With optB88-vdW, we obtain for Cd₃STe₂ [#8] (1 GPa) an atomic volume of 32.0 Å³/atom.

With GGA-PBEsol, we obtain for Cd₂ZnTe₃ [#44] (ε_biax = -3% in the (010) plane) a longest Zn–X distance (X = first-shell neighbor) of 2.615 Å and a strain perpendicular to the (010) plane of 2.833 %.

With r2SCAN meta-GGA, we obtain for In₂PSb [#160] (remark: doubtful) a D(E) averaged from about 0.2 eV below to about 0.2 eV above E_F of 0.024 states/eV per atom.

With GGA-PBEsol, we obtain for PbSbS₂Br [#12] an effective mass of electrons of 0.31 m₀.

Calculations on rocksalt zirconium mononitride [#225] (+2% strain along the [110] axis, no transverse cell relaxation) with GGA-PBEsol yield a D(E) averaged from about 0.2 eV below to about 0.2 eV above E_F of 0.331 states/eV per atom, a Fermi velocity averaged over the Fermi surface of 10.11 10⁵ m/s, an E_strain of 5.879 meV per atom and a uniaxial stress (tension positive) of 8.653 GPa.

With r2SCAN meta-GGA, we obtain for wolframite-type iron(II) tungstate (+2% strain applied along the [001] axis) a largest on-site spin moment of 3.724 μ_B. When FeWO4 (P2/c) is measured, the ordered moment is 4.75 μB (for Fe, at 30 K, by neutron diffraction, on a powder).

Calculations on FeSi [Pm-3m] with RPBE yield an enthalpy of formation of -0.43 eV/atom. Experiment gives FeSi (P213) a formation enthalpy of -80.3 kJ/mol (298 K).

Calculations on Y₃NTe₃ [#189] with DFT-LDA (remark: doubtful: it includes the strain energy of another functional's geometry) yield an enthalpy of formation of -1.50 eV/atom.

Calculations on silver monofluoride [#221] (ε_biax = -1% in the (001) plane) with SCAN yield a calculated bandgap energy of 0.00 eV. Experiment gives unstrained AgF (rocksalt, Fm-3m) a band gap of 2.8 eV (indirect).

Calculations on Ga₂AlP₃ [#119] (ε_biax = -2.4% in the (001) plane) with GFN1-xTB (tight binding) yield a wavenumber of the lowest-lying optical phonon at the Brillouin zone centre (negative if imaginary) of 85.48 cm^-1.

With RPBE, we obtain for GePbCSn [#156] (ε_biax = +1.5% in the (0001) plane) a calculated bandgap energy of 0.00 eV.

Calculations on LiGaS2 [P-3m1] (+3% biaxial strain in the (0001) plane) with HSE06 hybrid DFT yield a calculated bandgap energy of 2.45 eV. Experiment gives unstrained LiGaS2 (orthorhombic Pna21) a band gap of 4.15 eV (single crystal, optical absorption).

With GLLB-SC, we obtain for InAlB2N4 [Pm] (+3% biaxial strain in the (010) plane) (remark: doubtful) a hole eff. mass (directional harmonic avg.) of 0.600 m₀.

With r2SCAN meta-GGA, we obtain for vacancy-ordered double perovskite caesium hexachloroplatinate a density of 4.075 g cm⁻³, an average nearest-neighbor distance ⟨d_NN⟩ of 2.632 Å, a lattice constant a of 10.32 Å and a first-shell ⟨d⟩ at the Cl site of 2.340 Å. When it is measured, the density is 4.197 g/cm³ and a = 10.19 Å (powder).

Calculations on CuNi3In2 [P-6m2] with MACE-MPA-0 (machine-learned potential) yield an atomic volume of 16.3 Å³/atom.

Calculations on CaTi₂Mn₂O₉ [#59] with PBE+U yield a lattice constant a of 3.798 Å, a cell parameter along the b axis of 14.31 Å and a c-axis lattice parameter of 6.431 Å.